DFT results

PET-OMat-S (machine-learned potential) run on Zr3PtGa5 [P-62m] finished: volume = 17.9 Å³/atom
mBEEF run on trigonal Ba2CaS3 [P-3m1, #164] finished: volume = 30.0 Å³/atom
MS-PBEl run on rhombohedral Au4CaSb2 [R-3m, #166] finished: volume = 22.7 Å³/atom
DFT-r2SCAN run on hexagonal Zr3IrCoNiAl3 [P-6, #174] finished: volume = 16.2 Å³/atom
rVV10 run on trigonal Zr3SSeTe4 [P3m1, #156] finished: volume = 29.1 Å³/atom
PET-OMat-S (machine-learned potential) run on orthorhombic Cu3SbS2Te2 [Cmm2, #35] finished: volume = 22.9 Å³/atom
SG4 run on cubic perovskite CsYbCl3 [Pm-3m], +2.4% uniaxial strain along [110] finished: volume = 30.4 Å³/atom
DFT-HSE06 run on tetragonal Ba3Ti2S6 [I4/mmm, #139], under biaxial strain of -0.5% in the (001) plane (remark: doubtful) finished: volume = 25.1 Å³/atom
DFT-PBEsol run on tetragonal HfZrSn2As2 [P4mm, #99] finished: volume = 21.0 Å³/atom
DFT-PBEsol run on orthorhombic NbPd2 [Immm, #71] finished: volume = 15.3 Å³/atom
optB86b-vdW run on zinc aluminate spinel, uniaxial [111] strain of -2.25% finished: volume = 9.5 Å³/atom; vs experiment: unstrained ZnAl2O4 (Fd-3m): volume 9.44 Å³/atom (diffraction)
PET-OMat-S (machine-learned potential) run on tetragonal Nb2RuNiSn2 [I-42d, #122] finished: volume = 19.2 Å³/atom